Calculated properties

Crystal  Symmetry  System  Functional  Remark  Result  observed
Ce1 Co1 In5  P4/mmm  -  r²SCAN+rVV10  -  spin moment of Ce 0.96 μB; spin moment of Co 0.98 μB  -
cementite (Fe3C)  Pnma  -  revTPSS  -  formation energy 0.01 eV per atom  formation enthalpy = 25.1 kJ/mol (298 K)
manganese tetraboride  P2<sub>1</sub>/c  -  rev-vdW-DF2  -  lattice constant a 5.430 Å; lattice constant b 5.346 Å; lattice constant c 5.463 Å; cell angle β 114.88 degrees  a = 5.476, b = 5.367, c = 5.502 Å (monoclinic, Peierls-distorted, single crystal, 300 K, P21/c setting, single-crystal X-ray diffraction, on the paper's own axes)
Fe4 O5  Cmcm  -  PBE  -  isotropic shear modulus 56.2 GPa; isotropic Young's modulus 152 GPa; isotropic Poisson's ratio 0.354; elastic constant C11 290 GPa; elastic constant C12 131 GPa; elastic constant C13 114 GPa  -
trinickel disulphide  R32  -  B3LYP  -  magnetic moment 0.00 μB per atom  -
B3 N1 O10 Pb3  Pnma  -  BEEF-vdW  -  volume 14.8 Å³ per atom  volume = 13.46 Å³/atom (293 K, diffraction)
magnesium monosulfide  F-43m  -  OFR2  -  lattice constant a 5.625 Å  a = 5.62 Å (zincblende)
Ge3 Ti5  P6<sub>3</sub>/mcm  -  BLYP  -  volume 16.9 Å³ per atom  volume = 16.06 Å³/atom (diffraction)
Cs2 In2 O16 Te6  P-1  -  HSEsol  -  volume 17.9 Å³ per atom  volume = 17.95 Å³/atom (298 K, diffraction)
kesterite CZGeSe  -  -  r²SCAN+rVV10  -  cohesive energy 3.53 eV per atom  -
antifluorite dipotassium monosulfide  -  -  PBE  -  computed band gap 2.33 eV  -
cobaltous carbonate  R-3c  -  AM05  -  elastic constant C33 152 GPa; elastic constant C44 54.3 GPa; elastic constant C66 75.7 GPa  -
Cd1 Cu1 O6 Se2  P2<sub>1</sub>/c  -  AM05  -  spin moment of Cu 0.57 μB  -
Cu2 O5 S2 Sc2 Sr3  I4/mmm  using the r²SCAN-relaxed structure  HSE06  -  computed least direct gap 3.10 eV  band gap = 3.14 eV (undoped)
CsCuS6  P-1  -  BEEF-vdW  -  lattice constant a 7.616 Å; lattice constant b 11.147 Å; lattice constant c 11.559 Å; cell angle α 74.39 degrees; cell angle β 84.64 degrees; cell angle γ 77.54 degrees  -
rock-salt barium monoselenide  -  -  PBEsol  -  volume 35.1 Å³ per atom  volume = 35.94 Å³/atom (diffraction)
Ba4 Na1 O12 Sb3  Im-3m  -  HSEsol  -  computed band gap 3.85 eV  -
CoB  Pnma  -  MS2  -  volume 7.6 Å³ per atom  volume = 7.86 Å³/atom (diffraction)
chromium diantimonide  Pnnm  -  AM05  -  volume 21.8 Å³ per atom  volume = 22.59 Å³/atom (diffraction)
Ag2 Gd1  I4/mmm  -  r²SCAN  -  lattice constant a 3.747 Å; lattice constant c 9.299 Å  a = 3.728, c = 9.296 Å (MoSi2 type, X-ray diffraction)
alpha-trizinc diphosphide  -  -  r²SCAN  -  volume 18.3 Å³ per atom  volume = 18.59 Å³/atom (diffraction)
Lu1 Ni1  Pnma  -  revPBE+D3  -  lattice constant a 6.749 Å; lattice constant b 4.056 Å; lattice constant c 5.257 Å  -
NaIn(TeO3)2  Pbca  -  RPBE  -  formation energy -1.17 eV per atom  -
PbCl2-type tin dichloride  -  -  LDA  -  volume 23.9 Å³ per atom  volume = 26.49 Å³/atom (diffraction)
RbTi2(PO4)3  R-3c  -  HSE06  -  elastic constant C33 246 GPa; elastic constant C44 87.5 GPa; elastic constant C66 55.1 GPa  -
orthorhombic germanium(II) sulfide  Pnma  -  HSE06+D3  D3 may have made this false  lattice constant a 10.632 Å; lattice constant b 3.616 Å; lattice constant c 4.417 Å  a = 10.44, b = 3.65, c = 4.3 Å (diffraction, on the paper's own axes)
Cu1 Rb1 Se3 Zr1  Cmcm  -  PBE  -  formation energy -1.14 eV per atom  -
Au2 Nb1  P6/mmm  -  BLYP  -  lattice constant a 4.787 Å; lattice constant c 2.809 Å  a = 4.61, c = 2.72 Å (diffraction)
α-stannous selenide  Pnma  -  LDA  -  elastic constant C33 50.9 GPa; elastic constant C44 48.1 GPa; elastic constant C66 18.9 GPa  -
B2 YRh  Pm-3m  -  vdW-DF2  -  volume 21.7 Å³ per atom  volume = 19.77 Å³/atom (diffraction)
Ba3Tb2P4S16  Pbcn  -  revPBE  -  volume 27.4 Å³ per atom  volume = 24.74 Å³/atom (293 K, diffraction)
B2 caesium auride  -  -  vdW-DF-cx  -  lattice constant a 4.182 Å  a = 4.263 Å (X-ray diffraction)